{"compound": "Sn3Ti3CoSeS", "space_group": "P-6", "method": "MACE-MPA-0 (machine-learned potential)", "volume [Å^3/atom]": 19}
{"compound": "magnesium hafnate", "space_group": "P4mm", "method": "SevenNet-0 (machine-learned potential)", "volume [Å^3/atom]": 14}
{"compound": "Cs2Li2RhO4", "space_group": "Immm", "system": "+1% biaxial strain in the (001) plane", "method": "PET-OMat-S (machine-learned potential)", "volume [Å^3/atom]": 17}
{"compound": "CdI2-type silicon(IV) sulfide", "space_group": "P-3m1", "measured": "SiS2 (I-42d): volume = 21.34 Å³/atom (diffraction)", "method": "rVV10", "volume [Å^3/atom]": 19}
{"compound": "MnCu4Sn", "space_group": "R3m", "method": "r²SCAN", "volume [Å^3/atom]": 14}
{"compound": "Ti3Mo3C4", "space_group": "P3m1", "method": "r²SCAN", "volume [Å^3/atom]": 12}
{"compound": "Ge2SiC", "space_group": "R3m", "method": "r²SCAN", "volume [Å^3/atom]": 16}
{"compound": "NiCu6Zn", "space_group": "P4/mmm", "system": "under biaxial strain of -0.75% in the (001) plane", "method": "r²SCAN", "volume [Å^3/atom]": 11}
{"compound": "Cr3Ir", "space_group": "Pm-3n", "system": "+3% biaxial strain in the (001) plane", "measured": "unstrained Cr3Ir (Pm-3n): volume = 12.85 Å³/atom (diffraction)", "method": "r²SCAN", "volume [Å^3/atom]": 13}
{"compound": "Ta2Sn2S7Se", "space_group": "P3m1", "method": "HSE06+D3(BJ)", "volume [Å^3/atom]": 20}
{"compound": "Y2IrNi3", "space_group": "R-3m", "method": "HSE", "volume [Å^3/atom]": 16}
{"compound": "AuSnP", "space_group": "C2", "method": "TM", "volume [Å^3/atom]": 22}
{"compound": "B4NPAs2", "space_group": "P-4m2", "method": "MACE-MPA-0 (machine-learned potential)", "remark": "doubtful: it relaxed to a cell whose proportions differ from the given one's by over 8%", "volume [Å^3/atom]": 11}
{"compound": "Ir3Ge7-type trimolybdenum heptaantimonide", "system": "under uniaxial strain of -2% in the [001] direction", "method": "r²SCAN", "volume [Å^3/atom]": 22}
{"compound": "ordered In0.5Al0.5Te", "space_group": "I4/mcm", "method": "vdW-DF-C09", "volume [Å^3/atom]": 29}
{"compound": "C18H4F4N4S4", "space_group": "P-1", "measured": "volume = 12.15 Å³/atom (93 K, diffraction)", "method": "HSE06+D3", "volume [Å^3/atom]": 13}
{"compound": "WRu2Co", "space_group": "R-3m", "method": "PET-OMat-S (machine-learned potential)", "volume [Å^3/atom]": 14}
{"compound": "C6H8Al2O4", "space_group": "P-1", "method": "PET-OMat-S+D3(BJ) (machine-learned potential)", "volume [Å^3/atom]": 9}
{"compound": "NaCuIn2Se4", "space_group": "Ama2", "method": "SevenNet-0+D3(BJ) (machine-learned potential)", "volume [Å^3/atom]": 26}
{"compound": "In2AsPS6", "space_group": "Imm2", "method": "PET-OMAD-S (machine-learned potential)", "volume [Å^3/atom]": 23}
{"compound": "HfCuSn", "space_group": "P63/mmc", "method": "r²SCAN+rVV10", "volume [Å^3/atom]": 18}
{"compound": "IrIn2", "space_group": "Fddd", "system": "under uniaxial strain of -0.75% in the [100] direction", "method": "HSE", "volume [Å^3/atom]": 20}
{"compound": "ZnIn2GeO6", "space_group": "P-3m1", "method": "r²SCAN+D3(BJ)", "volume [Å^3/atom]": 12}
{"compound": "ZrHfCu", "space_group": "P4/nmm", "method": "r²SCAN", "volume [Å^3/atom]": 19}
{"compound": "Ti3Se4", "space_group": "C2/m", "system": "P = 2 GPa", "method": "MACE-MPA-0 (machine-learned potential)", "volume [Å^3/atom]": 19}
{"compound": "ordered Hf1.5Ti0.5N", "space_group": "Amm2", "method": "r²SCAN", "volume [Å^3/atom]": 15}
{"compound": "Mg2C", "space_group": "Fm-3m", "system": "-1.5% biaxial strain in the (001) plane", "method": "PET-MAD-S 1.6 (machine-learned potential)", "volume [Å^3/atom]": 13}
{"compound": "VPt3Zn2", "space_group": "P4/mmm", "system": "under biaxial strain of +1.6% in the (001) plane", "method": "GGA-PBEsol", "volume [Å^3/atom]": 14}
{"compound": "AgCu3In3", "space_group": "I4mm", "method": "HSE12s", "remark": "doubtful: it relaxed to a cell whose proportions differ from the given one's by over 8%", "volume [Å^3/atom]": 18}
{"compound": "C6H16O4P2", "space_group": "P-1", "measured": "volume = 9.21 Å³/atom (294 K, diffraction)", "method": "r²SCAN+D3(BJ)", "volume [Å^3/atom]": 9}
{"compound": "SrNiSO6", "space_group": "P312", "method": "PET-OMAD-S (machine-learned potential)", "volume [Å^3/atom]": 11}
{"compound": "Sr2SnSb2", "space_group": "Immm", "method": "r²SCAN", "volume [Å^3/atom]": 33}